Simulation summary

monoclinic SnGe5S6 (space group P2/m, no. 10) by DFT (PBEsol) => E_form -0.3 eV atom⁻¹
tetragonal Y2ScInP4 (space group I-4m2, no. 119) by DFT (PBEsol) => E_form -1.1 eV atom⁻¹
trigonal Mg4SSe3 (space group P3m1, no. 156) by DFT-LDA (remark: doubtful: it includes the strain energy of another functional's geometry) => E_form -1.3 eV atom⁻¹
triclinic C12H16NiO2S8 (space group P-1, no. 2) by rVV10 => E_form -0.2 eV atom⁻¹
cubic Sr6SnO8 (space group Fm-3m, no. 225) by SevenNet-0 (machine-learned potential) => E_form -2.6 eV atom⁻¹
monoclinic ScHfFeGe2 (space group C2/m, no. 12) by DFT (PBEsol) => E_form -0.7 eV atom⁻¹
RbSeO4 (space group P-1) by mBEEF => E_form -1.2 eV atom⁻¹
BaNiPdP4 (space group I-4m2) by HSE06 hybrid DFT => E_form -0.7 eV atom⁻¹
Sc2InTe (space group R3m) by HSE06 hybrid DFT (remark: doubtful: it includes the strain energy of another functional's geometry) => E_form -0.7 eV atom⁻¹
Gd2S2Te (space group I4/mmm) by PET-OMat-S (machine-learned potential) => E_form -1.7 eV atom⁻¹
tetragonal Mn4AuSn5 (space group P4/mmm, no. 123) by DFT (PBEsol) => E_form 0.2 eV atom⁻¹
tetragonal AlCoNi2C (space group P4/mmm, no. 123) by HSE06 hybrid DFT => E_form -0.2 eV atom⁻¹
tetragonal Y2W (space group I4/mmm, no. 139) by HSE06 hybrid DFT => E_form 0.6 eV atom⁻¹
orthorhombic SrCaF4 (space group Cmcm, no. 63) by WC (remark: doubtful: it includes the strain energy of another functional's geometry) => E_form -3.9 eV atom⁻¹
Y12TlSn3 (space group P4/mmm) by r2SCAN-L => E_form -0.3 eV atom⁻¹
tetragonal MnFe2Pt9 (space group P4/mmm, no. 123) by HSE06 hybrid DFT (remark: not the ground state) => E_form -0.5 eV atom⁻¹
orthorhombic Pb3SnHg2Te6 (space group Cmmm, no. 65) by HSE06 hybrid DFT (remark: doubtful: it includes the strain energy of another functional's geometry) => E_form -0.3 eV atom⁻¹
MgMnSi (space group P4/nmm) by HSE06 hybrid DFT (remark: doubtful: it includes the strain energy of another functional's geometry) => E_form 0.0 eV atom⁻¹
C6H4Br2O2Te (space group Pc) by MS0 (remark: doubtful: it includes the strain energy of another functional's geometry) => E_form -0.1 eV atom⁻¹
Ca3PbSe4 (space group I4/mmm) by TM (remark: doubtful: it includes the strain energy of another functional's geometry) => E_form -1.7 eV atom⁻¹
hexagonal CaCdPH (space group P63mc, no. 186) by WC (remark: doubtful: it includes the strain energy of another functional's geometry) => E_form -0.7 eV atom⁻¹
Rb2SBr4 (space group I4/mmm) by rSCAN => E_form -1.2 eV atom⁻¹
RbUF6 (space group R-3) by SevenNet-0 (machine-learned potential) => E_form -3.4 eV atom⁻¹ [expt.: RbUF6 (C2/m): formation enthalpy -2720 kJ/mol (298.15 K, solution calorimetry)]
trigonal In2AlN2As (space group P3m1, no. 156) by PET-OMat-S (machine-learned potential) => E_form -0.2 eV atom⁻¹
monoclinic Cu2HgSiSeS2Te (space group Cm, no. 8) by r2SCAN meta-GGA => E_form -0.4 eV atom⁻¹
tetragonal BeCu2GeS4 (space group I-4, no. 82) by DFT (PBEsol) => E_form -0.6 eV atom⁻¹
As4Te3 (space group R-3m) by r2SCAN meta-GGA => E_form 0.1 eV atom⁻¹
tetragonal Cr2FeNi3 (space group P4/mmm, no. 123) by DFT-LDA => E_form 0.0 eV atom⁻¹
monoclinic WSb4 (space group C2/c, no. 15) by HSE06 hybrid DFT (remark: doubtful: it includes the strain energy of another functional's geometry) => E_form 0.3 eV atom⁻¹
VPO5 (space group P4/nmm), started as P4/n by r2SCAN meta-GGA => E_form -2.5 eV atom⁻¹ [expt.: VPO5 (phase not stated): formation enthalpy -1658.5 kJ/mol, or -2.4556 eV/atom (298 K)]
tetragonal Co3Ni2 (space group P4/mmm, no. 123) by vdW-DF-cx (remark: doubtful: it includes the strain energy of another functional's geometry) => E_form 0.0 eV atom⁻¹
rhombohedral Ba2AuP (space group R3m, no. 160) by N12 => E_form -0.7 eV atom⁻¹